Calculated properties

Ti3Co3Ge2Si (space group P-62m), +1% biaxial strain in the (0001) plane, other dimensions held | LDA | near-EF spin polarization: 8.49 % | largest atomic spin magnetic moment: 0.254 μB
Mn6IrNi (space group P4/mmm, no. 123) | PBEsol | near-EF spin polarization: 3.76 %
MnPtSb (space group F-43m, no. 216) | LDA | near-EF spin polarization: 77.98 % | largest atomic spin magnetic moment: 3.642 μB [expt.: ordered moment 4.02 μB (for Mn, the spin part alone, by x-ray magnetic circular dichroism)]
LaMn3Si2 (space group P6/mmm, no. 191) | PBEsol | near-EF spin polarization: -34.77 % | largest atomic spin magnetic moment: 1.917 μB
Mn5Co4Ni (space group P4/mmm, no. 123) | PBEsol | near-EF spin polarization: 64.02 % | largest atomic spin magnetic moment: 3.161 μB
VMoS2Se2 (space group P3m1, no. 156), +1.5% (0001) biaxial strain, out-of-plane dimension fixed | PBE+D3(BJ) | near-EF spin polarization: -47.57 % | largest atomic spin magnetic moment: 0.737 μB | E(ε) − E(0): 5.416 meV atom⁻¹ | mean biaxial stress (tension positive): 3.309 GPa
TiCo (space group Pm-3m, no. 221) | PBE (remark: not the ground state; doubtful) | near-EF spin polarization: 33.30 %
MgFeO3 (space group R-3, no. 148), -1% equibiaxial strain in (0001) | PBE | near-EF spin polarization: -100 % | largest atomic spin magnetic moment: 1.602 μB | E(ε) − E(0): 2.029 meV atom⁻¹ | mean biaxial stress (tension positive): -3.586 GPa
HfVO4 (space group P2_1/c, no. 14), +1.6% [010] uniaxial strain, lateral dimensions fixed | PBEsol (remark: doubtful: the average over energy may be far from the value at the Fermi level itself, and can even change the other way) | near-EF spin polarization: 96.13 %
NaNiO2 (space group Cmcm, no. 63), spin-polarized, FM | PBEsol (remark: doubtful) | near-EF spin polarization: 72.92 %
Ni3Pd (space group P6_3/mmc, no. 194) | PBE | near-EF spin polarization: -83.05 % | largest atomic spin magnetic moment: 0.748 μB | energy difference ΔE with respect to the Fm-3m phase: -75.82 meV atom⁻¹
TiVO4 (space group Pc, no. 7), +1.5% equibiaxial strain in (010) | PBEsol (remark: doubtful: the average over energy may be far from the value at the Fermi level itself, and can even change the other way) | near-EF spin polarization: 83.85 %
CoTiF6 (space group Fm-3m, no. 225) | r²SCAN (remark: not the ground state) | near-EF spin polarization: -100 % | largest atomic spin magnetic moment: 2.661 μB
BiMnO3 (space group Pm-3m, no. 221) | r2SCAN+rVV10 | near-EF spin polarization: 39.92 % | largest atomic spin magnetic moment: 3.608 μB | energy difference ΔE with respect to the R3m phase: 111.0 meV atom⁻¹ [expt.: BiMnO3 (monoclinic perovskite, C2): ordered moment 3.2 μB (for Mn, 20 K, neutron powder diffraction)]
ordered Ba0.5Ca0.5MnBi2 (space group P4mm, no. 99), +1% equibiaxial strain in (100) | PBEsol (remark: not the ground state) | near-EF spin polarization: -17.59 % | largest atomic spin magnetic moment: 3.667 μB | E(ε) − E(0): 1.022 meV atom⁻¹ | mean biaxial stress (tension positive): 0.627 GPa
Hf2ZrV2S10 (space group R3m, no. 160) | PBE (remark: doubtful) | near-EF spin polarization: 58.47 %
VAlO3 (space group R32), +1.5% biaxial strain in the (0001) plane | SCAN | near-EF spin polarization: 100 % | largest atomic spin magnetic moment: 1.863 μB
VNbO4 (space group I-4m2, no. 119) | SCAN (remark: doubtful: differences from other cells or methods may come from unequal k-meshes, smearings or other settings) | near-EF spin polarization: 77.63 %
Pt4GeV (space group P-6m2), -1.2% biaxial strain in the (0001) plane | r²SCAN | near-EF spin polarization: 51.74 % | largest atomic spin magnetic moment: 1.583 μB | E(ε) − E(0): 5.821 meV atom⁻¹ | mean biaxial stress (tension positive): -4.991 GPa
Ba2VRuO6 (space group P4/mmm, no. 123), shear strain of +2.4% between the [100] and [001] directions | r²SCAN (remark: doubtful) | near-EF spin polarization: 2.99 %
EuSnN2 (space group P3m1), -0.8% biaxial strain in the (0001) plane | PBE (remark: doubtful) | near-EF spin polarization: 89.48 %
PrPd2Sb2 (space group I4/mmm, no. 139), at the lattice parameters of PrNi2Sb2 | PBE | near-EF spin polarization: 82.19 % | largest atomic spin magnetic moment: 2.203 μB
WCrN2 (space group P3m1), on the lattice of WMoN2 | LDA | near-EF spin polarization: -4.31 % | largest atomic spin magnetic moment: 1.581 μB
CeCuSn (space group P6_3mc, no. 186) | PBEsol | near-EF spin polarization: 82.72 % | largest atomic spin magnetic moment: 0.742 μB